Calculated properties

HSE12s+SOC run on Mg4PdSn (space group I422) finished: theoretical band gap = 0.0 eV
hybrid DFT (HSE06) run on rubidium sodium magnesium oxide (RbNaMgO2) (space group C2/c), biaxially strained by +1.5% in the (001) plane finished: theoretical band gap = 4.1 eV
DD-r2SCANH run on rubidium sodium copper sulfide (RbNa2CuS2) (space group I4/mmm) finished: theoretical band gap = 4.3 eV
MGGAC run on titanium mercury chloride (Ti2HgCl4) (space group C2/m), at 1 GPa finished: theoretical band gap = 0.0 eV
HSEsol run on HfNi5 (space group Cmmm) finished: theoretical band gap = 0.0 eV
PBEsol+SOC run on Ta-Ru-Co-Zn compound TaRuCoZn (space group F-43m) finished: theoretical band gap = 0.0 eV
hybrid DFT (HSE06) run on VS2 (vanadium disulfide) (space group R-3m), fixed TaS2 cell (remark: doubtful) finished: theoretical band gap = 0.3 eV
DFT (PBEsol) run on Sc-Ni-Ru-Ir compound Sc6NiRu2Ir3 (space group C2/m), uniaxial [010] strain of +3% finished: theoretical band gap = 0.0 eV
HSE06+D3(BJ) run on ThSe2Cl2 (space group C2/m), +3% biaxial strain in the (001) plane, other dimensions held finished: theoretical band gap = 1.9 eV
DFT (r2SCAN) run on In4AsP3 (space group Cm), on the lattice of In4SbP3 finished: theoretical band gap = 0.5 eV
hybrid DFT (HSE06) run on Mg-Mo-Ru compound MgMoRu2 (space group P4/mmm) finished: theoretical band gap = 0.0 eV
DFT (r2SCAN) run on ScSr2SbO6 (space group I4/m), biaxially strained by -0.8% in the (110) plane finished: theoretical band gap = 4.6 eV
GW (G0W0 from HSE06) run on TiSrSi2O7 (space group Cmcm) finished: theoretical band gap = 7.3 eV
PBE0-1/3 run on Lu2Si2O7 (lutetium pyrosilicate) (space group C2/m), at 12 GPa finished: theoretical band gap = 8.3 eV; vs experiment: Lu2Si2O7 (C2/m) at ambient pressure: optical gap = 7.15 eV (10 K, exciton peak in synchrotron VUV luminescence excitation)
mBJ run on ordered Mg0.75Zn0.25O (space group Pmm2), biaxially strained by +3% in the (001) plane finished: theoretical band gap = 3.8 eV
GW (G0W0 from r2SCAN) run on ZnTe (zinc telluride) (space group F-43m) finished: theoretical band gap = 2.4 eV; vs experiment: band gap = 2.26 eV (298 K)
HSE12s run on VSTe (space group P3m1), on the lattice of SnSTe finished: theoretical band gap = 0.0 eV
DFT (LDA) run on In2AlBNP3 (space group Cm) finished: theoretical band gap = 0.0 eV
optB88-vdW+U run on chalcopyrite copper gallium sulfide (space group I-42d), biaxially strained by -0.75% in the (001) plane finished: theoretical band gap = 1.4 eV; vs experiment: unstrained CuGaS2 (chalcopyrite, I-42d): band gap = 2.54 eV (single crystal, 10 K, A-exciton series limit, E parallel c, exciton reflectivity spectra)
WC run on nickel cobalt silicide (NiCo2Si3) (space group P4/mmm), fixed RuCo2Si3 cell finished: theoretical band gap = 0.0 eV
hybrid DFT (HSE06) run on Al2Ga2N3P (space group P3m1), biaxially strained by +1.6% in the (0001) plane finished: theoretical band gap = 0.0 eV
hybrid DFT (HSE06) run on indium antimonide (In3Sb2) (space group P-3m1) finished: theoretical band gap = 0.0 eV
DFT (PBEsol) run on sodium barium tin chloride (Na2BaSnCl6) (space group R3), fixed Na2SrSnCl6 cell finished: theoretical band gap = 3.7 eV
PBEsol+DMFT run on Ti-Ta compound TiTa4 (space group R-3m), -3.6% biaxial strain parallel to (0001), zero out-of-plane strain finished: theoretical band gap = 0.0 eV